First-principles data

orthorhombic molybdenum chromium silicide (MoCr2Si6) in C222, -2.4% isotropic strain within the (001) plane by HSE => computed smallest direct gap 1.339 eV
rutile tin(IV) oxide in P4_2/mnm by GGA-PBEsol => computed smallest direct gap 0.579 eV; vs lab value: band gap 3.5 eV (approximate)
cubic barium zirconium oxide in Pm-3m by GW (G0W0 from PBE) => computed smallest direct gap 4.873 eV; vs lab value: smallest direct gap 4.89 eV (cubic perovskite, UV-visible transmittance)
ZrSn2S3Se3 in P3m1 by rev-vdW-DF2 => computed smallest direct gap 0.907 eV
trigonal Sn3S5Se in P3m1 by PBE+D3(BJ) => computed smallest direct gap 1.212 eV
tetragonal lead(II) titanate, +3% uniaxial deformation along [100], cell otherwise fixed by GW (G0W0 from PBEsol) => computed smallest direct gap 4.582 eV
rhombohedral SnGeSeTe in R3m, +3% isotropic strain within the (0001) plane by B3LYP (remark: doubtful: the step to a band edge, which was taken from another method's bands, may not hold here) => computed smallest direct gap 0.826 eV
hexagonal Ag3Br2I in P-6m2 by HSE06@PBE => computed smallest direct gap 1.389 eV
trigonal Zn3S2Se in P3m1 by PBE+D3(BJ) => computed smallest direct gap 1.485 eV
beta-trigermanium tetranitride by GGA-PBEsol => computed smallest direct gap 1.907 eV
orthorhombic Ga2AlPAs2 in Imm2 by GW (G0W0 from PBEsol) => computed smallest direct gap 1.893 eV
wurtzite GaN in P63mc by r²SCAN+SOC => computed smallest direct gap 2.335 eV; vs lab value: band gap 3.4 eV (wurtzite, at Γ)
cubic hafnium zirconium oxide (HfZr3O8) in Pm-3m by HSE => computed smallest direct gap 5.042 eV
cubic Al4Sb3P in P-43m, -3% biaxial (001) strain at constant perpendicular cell length by GLLB-SC => computed smallest direct gap 1.366 eV
trigonal Sn4S7Se in P3m1, +4.5% uniaxial deformation along [0001], cell otherwise fixed by GGA-PBEsol => computed smallest direct gap 1.043 eV
rhombohedral gallium aluminum nitride (GaAlN2) in R3m, +3% isotropic strain within the (11-20) plane by GW (G0W0 from PBEsol) => computed smallest direct gap 3.447 eV
GaAl2N3 in P3m1, on the lattice of InAl2N3 by r²SCANh => computed smallest direct gap 3.358 eV; vs lab value: GaAl2N3 (alloy, P63mc): band gap 4.87 eV (film, optical transmittance and reflectance)
monoclinic indium gallium phosphide (InGa5P6) in Cm, +3% isotropic strain within the (001) plane by PBE0@PBE => computed smallest direct gap 2.151 eV
SnBiSbTe4, sheet by HSEsol => computed smallest direct gap 1.048 eV
Sn3GeSi2N8 in Pm, +1.5% uniaxial strain along [010] by HSE06@PBE => computed smallest direct gap 2.293 eV
alpha-gallium sesquioxide in R-3c, +1.5% uniaxial deformation along [1-100], cell otherwise fixed by LDA => computed smallest direct gap 2.845 eV; vs lab value: unstrained Ga2O3 (corundum, R-3c): smallest direct gap 5.32 eV
trigonal SnSi7C8 in P3m1, -1.6% isotropic strain within the (0001) plane by r²SCAN => computed smallest direct gap 2.443 eV
Ba2BiTaO6 in R-3, +2% biaxial strain in the (0001) plane by GGA-PBEsol => computed smallest direct gap 2.467 eV; vs lab value: Ba2BiTaO6 (R-3): band gap 3.2 eV (film, 40 nm, optical absorption)
trigonal BiGe2SbTe5 in P3m1 by HSE03 => computed smallest direct gap 0.722 eV